compound, symmetry, case, theory, remark, result, experiment
RuSi₂, No. 225, -, AM05, -, density of states within about 0.2 eV of the Fermi level 0.728 states/eV per atom; mean Fermi velocity 5.700 10⁵ m/s, -
cubic perovskite LiTaO₃, -, -, PBE, -, volume 12.4 Å³/atom, LiTaO3 (R3c): volume = 10.56 Å³/atom (diffraction)
PdNi₃Ge₂Si₂, No. 6, -1.5% biaxial strain in the (010) plane, PBE, -, lattice constant a 5.340 Å; lattice constant b 3.500 Å; lattice constant c 5.798 Å; density 7.417 g/cm³; mean distance to the nearest neighbour 2.345 Å; shortest distance from Pd to its first shell of neighbours 2.365 Å, -
AlInPAs, No. 160, +0.8% biaxial strain in the (11-20) plane, GFN1-xTB (tight binding), -, volume 23.8 Å³/atom, -
ordered Sn₀.₂₅Ge₀.₃₇₅Si₀.₃₇₅, No. 8, -, PET-MAD-S 1.6 (machine-learned potential), -, bulk modulus 63 GPa, -
Mn₂PtPd, No. 47, -, PBE, not the ground state, density 11.27 g/cm³; mean distance to the nearest neighbour 2.712 Å; lattice constant a 2.968 Å; lattice constant b 3.438 Å; lattice constant c 5.940 Å; mean distance from the Mn site to its 12 nearest neighbours 2.799 Å, -
ZrRuC, No. 189, "+2.4% biaxial strain in the (11-20) plane, other dimensions held", PBE, -, mean distance to the nearest neighbour 2.408 Å; shortest distance from C to its first shell of neighbours 2.243 Å; longest distance from C to its first shell of neighbours 2.582 Å, -
ordered AlSe₀.₅S₀.₅, No. 160, -, LDA, -, formation energy -0.89 eV/atom, -
AlTaO₄, No. 13, -, PBE, -, calculated band gap 3.61 eV, -
IrRhCo₂, No. 8, -, TPSS, doubtful: it includes the strain energy of another functional's geometry, formation energy 0.07 eV/atom, -
Fe2Co2Pt, I4mm, -, MACE-MPA-0 (machine-learned potential), doubtful: it relaxed to a cell whose proportions differ from the given one's by over 8%, lowest optical phonon at the zone centre (negative if imaginary) 105.0 cm⁻¹, -
CrVO4-type PVO₄, No. 63, spins alternating (001) planes, PBE, -, calculated smallest direct gap 0.465 eV, -
ordered HgSe₀.₂Te₀.₈, No. 8, +1% biaxial strain in the (001) plane, Stillinger-Weber (force field), -, volume 32.8 Å³/atom, -
B1 ZrC, -, -, PBE, -, density of states within about 0.2 eV of the Fermi level 0.154 states/eV per atom; mean Fermi velocity 5.605 10⁵ m/s, -
Ti₂NbVSi₄, No. 47, -, PBE, -, lattice constant a 3.513 Å; lattice constant b 4.398 Å; lattice constant c 7.532 Å; density 5.021 g/cm³; mean distance to the nearest neighbour 2.555 Å; shortest distance from Si to its first shell of neighbours 2.519 Å, -
Ag₂I₃, No. 167, at 8 GPa, GFN1-xTB (tight binding), -, density of states within about 0.2 eV of the Fermi level 0.639 states/eV per atom, -